DFT results

[B3LYP] orthorhombic TbMnO3 (remark: without LO-TO splitting): highest Γ-point phonon frequency = 658 1/cm; vs measured: highest zone-centre phonon 612.2 cm⁻¹ (powder, polarized micro-Raman at room temperature)
[AM05] 211 MAX phase V2AlC (remark: without LO-TO splitting): highest Γ-point phonon frequency = 728 1/cm
[B3LYP] alpha-Sn (No. 227) (remark: without LO-TO splitting): highest Γ-point phonon frequency = 183 1/cm; vs measured: Sn (alpha (diamond cubic), Fd-3m): highest zone-centre phonon 196.7 cm⁻¹ (film, 300 K, Raman mapping)
[rev-vdW-DF2] α-KLuW2O8 (remark: without LO-TO splitting): highest Γ-point phonon frequency = 913 1/cm
[r2SCAN, harmonic] monoclinic CuO (C2/c) (remark: without LO-TO splitting): highest Γ-point phonon frequency = 616 1/cm; vs measured: highest zone-centre phonon 633.5 cm⁻¹ (monoclinic tenorite, powder, in situ Raman)
[revPBE] rhombohedral CrBr3 (remark: it relaxed far from the starting structure; without LO-TO splitting): highest Γ-point phonon frequency = 283 1/cm; vs measured: highest zone-centre phonon 278 cm⁻¹ (rhombohedral BiI3 type, single crystal, Raman spectroscopy)
[optB86b-vdW] V2GeC MAX phase (remark: without LO-TO splitting): highest Γ-point phonon frequency = 682 1/cm
[rVV10] BiMnO3 (C2/c) (remark: without LO-TO splitting): highest Γ-point phonon frequency = 506 1/cm; vs measured: highest zone-centre phonon 635 cm⁻¹ (monoclinic distorted perovskite, single crystal, 300 K, Raman)
[PBE+U] cubic CoO (No. 225) (remark: without LO-TO splitting): highest Γ-point phonon frequency = 332 1/cm; vs measured: highest zone-centre phonon 336 cm⁻¹ (at room temperature, by infrared reflectivity, on a single crystal)
[PET-MAD, harmonic, on a structure that the potential relaxed and DFT didn't] zinc-blende GaSb (No. 216) (remark: without LO-TO splitting): highest Γ-point phonon frequency = 221 1/cm; vs measured: highest zone-centre phonon 226 cm⁻¹ (by Raman scattering, on a bulk sample)
[PBEsol, harmonic, on the crystal relaxed again in that] Cs2AgBiBr6 (No. 225) (remark: without LO-TO splitting): highest Γ-point phonon frequency = 175 1/cm; vs measured: highest zone-centre phonon 175 cm⁻¹ (single crystal, Raman spectroscopy at 532 nm)
[MS2] KPb2Cl5 (No. 14) (remark: it relaxed far from the starting structure; without LO-TO splitting): highest Γ-point phonon frequency = 216 1/cm